Simulation summary

TiWO4 (Pc) was studied in SevenNet-l3i5 (machine-learned potential), where its volume equals 11 A^3/atom.

WRuO4 (Cmmm, No. 65) (biaxially strained by -1% in the (010) plane) was studied in PET-MAD-S 1.6 (machine-learned potential), where its volume equals 11 A^3/atom.

Within PBE, CuZnO2 (P3m1, No. 156) is found to have a volume of 12 A^3/atom.

In the lab, TaMoN (P4/nmm) shows a volume of 12.34 Å³/atom (diffraction). Within PET-OMAD-S (machine-learned potential), TaMoN (P3m1) is found to have a volume of 13 A^3/atom.

In the lab, unstrained LaCrGe3 (P63/mmc) shows a volume of 19.20 Å³/atom (295 K, diffraction). LaCrGe3 (P63/mmc, No. 194) (-1.5% [11-20] uniaxial strain) was studied in PET-OMat-S (machine-learned potential), where its volume equals 19 A^3/atom.

Within GFN1-xTB (tight binding), ordered WS0.5Se1.5 (P3m1, No. 156) is found to have a volume of 18 A^3/atom.

Within PBEsol, HfSn2PtSe8 (C2/m) is found to have a volume of 25 A^3/atom.

ErGd2Zn9 (R-3m, No. 166) was studied in PBE+U, where its volume equals 19 A^3/atom.

Within EAM (force field), B2 CuZr is found to have a volume of 16 A^3/atom.

HfNbB2 (Pmn21, No. 31) was studied in PET-OMAD-S (machine-learned potential), where its volume equals 12 A^3/atom.

Within PET-MAD-S 1.6 (machine-learned potential), Ge2Si (I-4m2, No. 119) (biaxially strained by +1% in the (110) plane) is found to have a volume of 22 A^3/atom.

Experimentally, CaAgVO4 (Pnma) has a volume of 13.83 Å³/atom (diffraction). Within PBE+U, CaAgVO4 (Cmcm, No. 63) is found to have a volume of 15 A^3/atom.

K6TiMnO7 (Pc, No. 7) was studied in PBE+U, where its volume equals 20 A^3/atom.

Measurements on Ag (Fm-3m) find a volume of 16.87 Å³/atom (diffraction). Within revTPSS, fcc metallic silver is found to have a volume of 17 A^3/atom.

Within MACE-MPA-0 (machine-learned potential), La4Zr3O12 (R-3, No. 148) (biaxially strained by -1% in the (0001) plane) is found to have a volume of 14 A^3/atom.

Within PBEsol, Co2OS (R-3m, No. 166) (NM calculation) is found to have a volume of 10 A^3/atom.

As measured, unstrained InGaO3 (P63/mmc) has a volume of 11.42 Å³/atom (diffraction). Within PBE, InGaO3 (R32, No. 155) (biaxially strained by -1% in the (11-20) plane) is found to have a volume of 12 A^3/atom.

Mg2CdZnSe4 (Pm) was studied in revPBE, where its volume equals 28 A^3/atom.

Within r2SCAN, NiCuAl2 (P4/mmm, No. 123) is found to have a volume of 12 A^3/atom.

Within PET-OMAD-S+D3(BJ) (machine-learned potential), ordered Al0.25In0.75N (Cm, No. 8) (biaxially strained by -1.5% in the (010) plane) is found to have a volume of 14 A^3/atom.

Within PBEsol, ordered Sc0.5In0.25Al0.25N (R-3m, No. 166) (+1% [0001] uniaxial strain) is found to have a volume of 11 A^3/atom.

CdGa4As4S (R3m, No. 160) was studied in PET-OMat-S (machine-learned potential), where its volume equals 24 A^3/atom.

ordered Ta0.5Nb0.5C (Cm, No. 8) (+0.5% [001] uniaxial strain) was studied in PET-OMat-S (machine-learned potential), where its volume equals 11 A^3/atom.

Within PBE, ZrSn3S6Te2 (Cm) (+2.4% biaxial strain in the (001) plane) is found to have a volume of 29 A^3/atom.